Simulation summary

La5Ag4Cd in P4/mmm, +2% biaxial strain in the (001) plane; r2SCAN; cell length a: 3.901 Å; lattice constant c: 18.83 Å; ρ_calc: 7.174 g/cm^3; average nearest-neighbor distance: 3.326 Å; shortest Ag–X distance (X in the first shell): 3.310 Å; longest center-to-vertex distance in the Ag coordination polyhedron: 3.341 Å
LaZr2Pb intermetallic in Cmcm, orthorhombic; r2SCAN; ρ_calc: 7.649 g/cm^3; average nearest-neighbor distance: 3.203 Å; cell length a: 4.532 Å; length of lattice vector b: 22.27 Å; lattice constant c: 4.548 Å; ⟨d⟩ from the Pb site to its 9 NNs: 3.307 Å
SiAsH6F in R3m; HSE06+D3; theoretical band gap: 5.96 eV
Nb5Si3 in I4/mcm; r2SCAN; theoretical band gap: 0.00 eV; vs experimental value: band gap 0 eV (metallic, no gap)
PdSnF6 in R-3m; N12 (remark: doubtful: the cell is unstable against strain in DFT); c11: 29.04 GPa; c12: 86.15 GPa; c13: 50.76 GPa; c33: 136.6 GPa; c44: 17.73 GPa
Ba2PbS3 (barium lead sulfide) in P-3m1, trigonal, P3m1 order with 33% unlike pairs; PET-OMat-S (machine-learned potential); volume per atom: 31.4 A^3/atom
V4W3 intermetallic in I4/mmm, tetragonal; r2SCAN; volume per atom: 14.4 A^3/atom
CS2 in P42/mnm, tetragonal, at 2 GPa; HSE06+D3; volume per atom: 23.4 A^3/atom
Zr5TaRu8Ga2 intermetallic in P2/m, monoclinic, +1.6% biaxial strain in the (100) plane; HSE06; density of states within about 0.4 eV of the Fermi energy: 0.233 states/eV per atom; E_strain: 9.087 meV atom⁻¹; mean biaxial stress (tension positive): 5.541 GPa
Ti2CoZn intermetallic in P4/mmm, tetragonal; HSE06; density of states within about 0.2 eV of the Fermi energy: 0.638 states/eV per atom; avg. Fermi velocity v_F: 3.340 10⁵ m/s
Pt10CuNi intermetallic in P2/m, monoclinic; r2SCAN; ⟨d⟩ from the Cu site to its 10 NNs: 2.677 Å
ZrMo6P4 in P-6m2; HSE06 (remark: doubtful: it includes the strain energy of another functional's geometry); ΔE_f: -0.64 eV/atom
Ag3In intermetallic in I4/mmm, tetragonal, +1.6% uniaxial strain along [001]; r2SCAN; volume per atom: 18.4 A^3/atom; vs experimental value: unstrained Ag3In (Pm-3m): volume 17.79 Å³/atom (diffraction)
YZnSb (yttrium zinc antimonide) in P63/mmc, hexagonal; PBEsol; frequency of the lowest Γ-point optical mode (negative values denote imaginary frequencies): 48.29 cm^-1
Sc4SSe3Te2 in R3m; HSE06+D3(BJ); theoretical E_g^dir: 1.981 eV
Zr4Ir4FeCoNi2Al4 in I-42m, +3% biaxial strain in the (001) plane; PBEsol; cell length a: 6.350 Å; lattice constant c: 11.96 Å; ρ_calc: 10.15 g/cm^3; average nearest-neighbor distance: 2.693 Å; shortest Ir–X distance (X in the first shell): 2.694 Å; longest center-to-vertex distance in the Ir coordination polyhedron: 2.703 Å
Sc5Co4Pb in P4/mmm; PET-OMat-S (machine-learned potential); frequency of the lowest Γ-point optical mode (negative values denote imaginary frequencies): 39.49 cm^-1
MgZn3S3Te in P3m1, trigonal; SCAN (remark: doubtful: it includes the strain energy of another functional's geometry); ΔE_f: -0.95 eV/atom
Sc2CuAgO4 (scandium copper silver oxide) in C2/m, monoclinic, at 1.5 GPa; r2SCAN; theoretical band gap: 2.48 eV
AuF2 (gold fluoride) in Cmce, orthorhombic; rVV10; bulk modulus K: 44 GPa
PdPt5 intermetallic in C2/m, monoclinic, -1.5% uniaxial strain along [010]; EAM (force field); volume per atom: 14.9 A^3/atom
ZnB2C8N8 in P-3m1, trigonal; PET-MAD-S 1.6+D3(BJ) (machine-learned potential); bulk modulus K: 21 GPa
Rh3Te2 (rhodium telluride) in R32, rhombohedral; SCAN; volume per atom: 19.6 A^3/atom; vs experimental value: Rh3Te2 (Cmcm): volume 17.70 Å³/atom (diffraction)
C5H5Cl3Ti in P21/m, monoclinic, at 1.5 GPa; HSE06+D3; volume per atom: 13.1 A^3/atom; vs experimental value: C5H5Cl3Ti (P21/m) at ambient pressure: volume 14.71 Å³/atom (296 K, diffraction)